Q: What does PBE give for Ge3HfO8 (Immm) (+0.75% uniaxial strain along [010])?
A: The cell volume per atom is 11 Å3/atom.

Q: What does PBE give for IrCoAl$_2$ intermetallic (P4/mmm)?
A: The electronic DOS in a window of about ±0.2 eV centered on the Fermi energy is 0.289 states/eV per atom, the spin polarization P close to the Fermi level is 26.36 % and the largest single-site spin moment (m$_{max}$) is 0.309 μB.

Q: What does rigid-ion Morse (force field) give for Zn$_2$SnGeO$_6$ (R3) ((0001) biaxial strain, ε = +3%)?
A: The energy relative to the unstrained structure is 21.42 meV atom⁻¹ and the mean in-plane stress (negative in compression) is 10.75 GPa.

Task: estimate the PBEsol0 result for Na$_6$PBi (P-6m2) (under biaxial strain of +2.25% in the (0001) plane, other dimensions fixed).
Answer: calculated direct gap E$_g$,dir 0.923 eV

Q: What does revPBE give for a 2D sheet of ordered W$_{0.5}$Mo$_{0.5}$Te$_2$?
A: The ionisation energy is 4.7 eV.

Q: What does PET-OMAD-S (machine-learned potential) give for GePbC (P3m1)?
A: The E$_f$ is 0.9 eV atom⁻¹.

In the lab, Mo (Im-3m) shows a volume of 15.57 Å³/atom (diffraction).
Q: What does LAK give for Mo (Im-3m)?
A: The cell volume per atom is 16 Å3/atom.

Q: What does PBE give for Mg$_2$LaNi$_6$Cu$_3$ intermetallic (P6$_3$/mmc)?
A: The unit-cell edge length a is 4.983 Å and the unit-cell edge length c is 15.77 Å.

Q: What does r2SCAN give for Ge$_2$ZrTiO$_8$ (P2) ((001) biaxial strain, ε = -0.75%)?
A: The distance from Ge to its farthest first-shell neighbor is 2.012 Å and the strain along the (001) plane normal is 1.025 %.

Task: estimate the mBJ result for zinc silicate (Zn$_2$SiO$_4$) (I-42d) ((001) biaxial strain, ε = -1.5%).
Answer: direction-averaged hole mass m$_h$ (harmonic mean) 3.640 mₑ

Task: estimate the r2SCAN result for TaAsO (P21/c).
Answer: calculated VBM–CBM gap 0.0 eV

Task: estimate the PBEsol0 result for InNbO4 (I-4m2).
Answer: calculated direct gap E$_g$,dir 4.505 eV